Computed values

[r2SCAN] YZrCoNiSb2 [R3m, #160]: bulk modulus K = 117 GPa
[r²SCAN+U] CsTaW6SbO24(NO2) [R3, #146]: bulk modulus K = 114 GPa
[r²SCAN+rVV10] aluminium monoxycarbide (Al2CO) [I-42d, #122]: bulk modulus K = 169 GPa
[r2SCAN] silver orthothiophosphate (Ag3PS4) [Pmn2_1, #31]: bulk modulus K = 44 GPa
[r²SCAN+rVV10] lead metagermanate (PbGeO3) [R-3, #148]: bulk modulus K = 48 GPa; vs experimental value: PbGeO3 (Pm-3m): bulk modulus = 196 GPa (powder, Birch-Murnaghan fit to diamond-anvil-cell P-V data)
[r2SCAN] V3PtN [Pm-3m]: bulk modulus K = 226 GPa
[r²SCAN+rVV10] CdAl2SnSb4 [I-4]: bulk modulus K = 51 GPa
[PBEsol] Ni4Be5Si2 [P-3m1, #164]: bulk modulus K = 178 GPa
[r²SCAN+rVV10] perovskite strontium hafnium sulfide [Pnma, #62]: bulk modulus K = 81 GPa
[r2SCAN] Co3RuB5 [I4_1/amd, #141]: bulk modulus K = 313 GPa
[r2SCAN] AlGe2 [Pmma]: bulk modulus K = 74 GPa
[r2SCAN] ZnBe7O8 [P3m1, #156]: bulk modulus K = 211 GPa